Simulation summary

According to r²SCAN+rVV10, Ti4SiC2 (Cmcm) has a shear modulus of 125 GPa and a modulus of elasticity of 308 GPa.
According to r²SCAN+rVV10, ZnMg4O5 (I4/m) has a shear modulus of 123 GPa and a modulus of elasticity of 300 GPa.
According to r²SCAN+U+rVV10, Ni3O5H4 (P-3m1) has a shear modulus of 47 GPa and a modulus of elasticity of 118 GPa.
At the r²SCAN+rVV10 level, InDy4Se3 (I4/mmm) shows a shear modulus of 46 GPa and a modulus of elasticity of 115 GPa.
According to r2SCAN, Nb5HfC4 (C2/m) has a shear modulus of 116 GPa and a modulus of elasticity of 299 GPa.
According to r²SCAN+rVV10, InY3O6 (Ia-3) has a shear modulus of 60 GPa and a modulus of elasticity of 159 GPa.
According to r2SCAN, Sc7CrHf16N16 (Fmmm) has a shear modulus of 109 GPa and a modulus of elasticity of 271 GPa.
According to r2SCAN, TiHfBa2O6 (P4mm) has a shear modulus of 101 GPa and a modulus of elasticity of 249 GPa.
At the r²SCAN+rVV10 level, In3Se2S2 (C2/m) shows a shear modulus of 31 GPa and a modulus of elasticity of 78 GPa.
According to r2SCAN, WTaN (P4/nmm) has a shear modulus of 191 GPa and a modulus of elasticity of 484 GPa.
According to r2SCAN, Sr8Ba23RbO32 (P4/mmm) has a shear modulus of 35 GPa and a modulus of elasticity of 92 GPa.
At the r2SCAN level, BeDyGe (P-6m2) shows a shear modulus of 87 GPa and a modulus of elasticity of 200 GPa.
At the r²SCAN+rVV10 level, α-Bi2Pd shows a shear modulus of 22 GPa and a modulus of elasticity of 59 GPa.
According to r2SCAN, Pd5Si (C2/m) has a shear modulus of 47 GPa and a modulus of elasticity of 129 GPa.
According to r2SCAN, Sc3AsS (Pnma) has a shear modulus of 57 GPa and a modulus of elasticity of 141 GPa.
At the r2SCAN level, V16NSe15 (Cm) shows a shear modulus of 48 GPa and a modulus of elasticity of 123 GPa.
According to r²SCAN+U, SnMn3Li24Cl32 (I4/mmm) has a shear modulus of 19 GPa and a modulus of elasticity of 47 GPa.
At the r²SCAN+rVV10 level, In3CuSb2Te2 (P-4m2) shows a shear modulus of 22 GPa and a modulus of elasticity of 56 GPa.
According to r²SCAN+U+rVV10, VZrO4 (P2/c) has a shear modulus of 102 GPa and a modulus of elasticity of 268 GPa.
At the r²SCAN+rVV10 level, HfBeB4 (Cmmm) shows a shear modulus of 162 GPa and a modulus of elasticity of 394 GPa.
At the r2SCAN level, Ti4InN3 (P63/mmc) shows a shear modulus of 144 GPa and a modulus of elasticity of 349 GPa.
According to r2SCAN, V3Ta2Ge (P63/mmc) has a shear modulus of 70 GPa and a modulus of elasticity of 189 GPa.
According to r2SCAN, AlTi2B6 (P6/mmm) has a shear modulus of 191 GPa and a modulus of elasticity of 451 GPa.
At the r²SCAN+rVV10 level, Sc4TlS6 (Cmcm) shows a shear modulus of 37 GPa and a modulus of elasticity of 94 GPa.
According to r2SCAN, Hf2Zr2C3 (C2/m) has a shear modulus of 135 GPa and a modulus of elasticity of 325 GPa.
According to r2SCAN, SrCa11O12F12 (P1) has a shear modulus of 43 GPa and a modulus of elasticity of 112 GPa.
At the r²SCAN+rVV10 level, Sn3CuNb5 (P63/mcm) shows a shear modulus of 95 GPa and a modulus of elasticity of 240 GPa.
At the r²SCAN+rVV10 level, Ta3GeN (Cmcm) shows a shear modulus of 109 GPa and a modulus of elasticity of 285 GPa.
According to r2SCAN, Ni5CaAs2 (Immm) has a shear modulus of 58 GPa and a modulus of elasticity of 152 GPa.
At the PBEsol level, AlB2-type CrB2 (P6/mmm) shows a shear modulus of 197 GPa and a modulus of elasticity of 477 GPa. When CrB2 (P6/mmm) is measured, the shear modulus is 175 GPa (single crystal, 300 K, rectangular parallelepiped resonance) and the Young's modulus is 540 GPa.
According to r²SCAN+rVV10, SnMg3Y4 (R-3m) has a shear modulus of 32 GPa and a modulus of elasticity of 80 GPa.
According to r2SCAN, Pt3NiSi4 (P21/m) has a shear modulus of 84 GPa and a modulus of elasticity of 220 GPa.